Calculated properties

Within LDA, alpha-niobium dioxide is found to have a calculated widest band gap in the vicinity of the Fermi level of 0.314 eV and a calculated highest occupied to lowest unoccupied eigenvalue gap of 0.314 eV. In experiments on NbO2 (I41/a), the band gap is 0.88 eV.
A Sn dopant on an Al site in LuAlB2O6 (space group R-3, no. 148) (1 in 4) was studied in HSE06, where its calculated widest band gap in the vicinity of the Fermi level equals 3.976 eV, its calculated highest occupied to lowest unoccupied eigenvalue gap equals 1.129 eV, its total spin magnetic moment of the cell equals 1 μ_B and its largest on-site spin moment equals 0.281 μ_B.
A Sc dopant on a Ca site (9-fold site) in Ca3Mg2Cu2As4 (space group P-3m1, no. 164) (1 in 9) was studied in HSE06 (remark: doubtful), where its calculated widest band gap in the vicinity of the Fermi level equals 0.540 eV, its total spin magnetic moment of the cell equals 0.500 μ_B and its largest on-site spin moment equals 0.165 μ_B.
Within HSE06, ordered Sr0.5Ca0.5MoO4 (space group I-4m2, no. 119) is found to have a calculated widest band gap in the vicinity of the Fermi level of 5.503 eV and a calculated highest occupied to lowest unoccupied eigenvalue gap of 5.503 eV.
Within HSE06, CaMg2MnSe4 (space group Fmmm, no. 69) is found to have a calculated widest band gap in the vicinity of the Fermi level of 2.212 eV, a calculated highest occupied to lowest unoccupied eigenvalue gap of 2.212 eV and a largest on-site spin moment of 4.567 μ_B.
An Ag dopant on a Sc site in wolframite-type scandium tantalate (12.5% Ag) was studied in HSE06, where its calculated widest band gap in the vicinity of the Fermi level equals 3.302 eV, its calculated highest occupied to lowest unoccupied eigenvalue gap equals 2.082 eV, its total spin magnetic moment of the cell equals 2 μ_B and its largest on-site spin moment equals 0.881 μ_B.
Within HSE06, Rb2NaAsF6 (space group Fm-3m, no. 225) is found to have a calculated widest band gap in the vicinity of the Fermi level of 5.974 eV and a calculated highest occupied to lowest unoccupied eigenvalue gap of 5.974 eV.
Within HSE06, a P dopant on a Mg site (site 1 of 2) in beta-magnesium molybdate (12.5% P) is found to have a calculated widest band gap in the vicinity of the Fermi level of 1.951 eV, a calculated highest occupied to lowest unoccupied eigenvalue gap of 1.951 eV and a total spin magnetic moment of the cell of 1 μ_B. Measurements on MgMoO4 (C2/m) find an optical gap of 4.97 eV (the energy at which the edge's Urbach tails converge, from 100 to 500 K, by optical absorption, on a single crystal).